First-principles data

Formula	Symmetry	Case	Theory	Remark	Result	expt.
Fe3Zn	No. 166	-	optPBE-vdW	-	density of states within about 0.2 eV of the Fermi level 1.098 states/eV per atom; mean Fermi velocity 2.514 10⁵ m/s; spin polarisation near the Fermi level 12.24 %; largest spin moment on one atom 1.650 μB; magnetocrystalline anisotropy (positive for an easy axis) -0.047 meV/atom; magnetocrystalline anisotropy per volume (positive for an easy axis) -0.656 MJ/m³	-
YAl3O6	No. 148	-	WC	-	theoretical smallest direct gap 5.031 eV	-
SnSeTe	No. 71	under 4.5 GPa	HISS	-	theoretical band gap 0.00 eV	-
Sc4PtAu2Ga	R-3m	on the lattice of Sc4PtCu2Ga	HSE06 hybrid DFT	-	theoretical band gap 0.00 eV	-
Ag3Sn	No. 225	-	LAK	-	volume 21.0 Å³/atom	Ag3Sn (Pmmn): volume 18.49 Å³/atom (diffraction)
Pb3ZnSe4	P-43m	-	PET-OMat-S (machine-learned potential)	-	elastic constant C11 39.58 GPa; elastic constant C12 33.01 GPa; elastic constant C44 -7.37 GPa	-
IrSn8	P-62m	-	HSE06 hybrid DFT	-	density of states within about 0.2 eV of the Fermi level 0.417 states/eV per atom	-
CsInCuSe2	Cmme	-	DFT (PBEsol)	-	volume 29.7 Å³/atom	-
MnFeSn	No. 62	-	vdW-DF-cx	-	net magnetic moment 1.65 μB/atom	-
MgZnPb2P4O16	C2/m	-	HSE06 hybrid DFT	-	theoretical band gap 2.69 eV	-
Ag2TiS2Te	Cmc21	-	r2SCAN meta-GGA	-	mean electron effective mass 1.22 m_e	-
GeSi4C2	No. 160	under biaxial strain of +1% in the (0001) plane	HSE06 hybrid DFT	-	volume 14.5 Å³/atom	-
In2SnSTe2	No. 156	-	PET-MAD-S 1.6 (machine-learned potential)	-	lowest optical phonon at the zone centre (negative if imaginary) 48.09 cm⁻¹	-
IrBO3	R-3c	-	TM	-	mean electron effective mass 2.18 m_e	-
GaBiSe	R-3m	-	MVS	-	density of states within about 0.2 eV of the Fermi level 0.374 states/eV per atom	-
ScBiO4	Cmmm	-	r2SCAN meta-GGA	doubtful: two programs disagree under PBEsol	onset of strong absorption (10 per μm) 2.587 eV; extinction coefficient at 193 nm 1.456	-
ordered BiSI0.5Cl0.5	No. 156	-	PET-MAD-S 1.6+D3(BJ) (machine-learned potential)	-	elastic constant C44 9.27 GPa; Poisson's ratio (Hill average) 0.273	-
AgIn3Sb2Te2	No. 115	-	HSE06 hybrid DFT	-	theoretical smallest direct gap 0.496 eV	-
Mo2Re2S3Te5	P3m1	at 0.5 GPa	r2SCAN+rVV10	-	density of states within about 0.4 eV of the Fermi level 0.348 states/eV per atom; spin polarisation near the Fermi level 25.26 %; largest spin moment on one atom 0.763 μB	-
W2RuPt	No. 123	-	HSE06 hybrid DFT	-	volume 14.8 Å³/atom	-
Ga2S2Te	No. 109	under biaxial strain of -2% in the (110) plane	r2SCAN meta-GGA	-	theoretical smallest direct gap 2.439 eV	-
C4H6N4O3Se2	No. 2	under biaxial strain of -2.4% in the (100) plane	HSE06+D3(BJ)	-	theoretical band gap 4.27 eV	-
C6H14N2	No. 14	under biaxial strain of +1.5% in the (001) plane	HSE06+D3	-	lattice constant a 5.816 Å; lattice constant b 10.96 Å; lattice constant c 5.409 Å; density 1.113 g/cm³; mean distance to the nearest neighbour 1.128 Å; shortest distance from C to its first shell of neighbours 1.091 Å	-
SrPdCuAsSb	No. 129	-	r2SCAN+SOC	-	volume 21.1 Å³/atom	-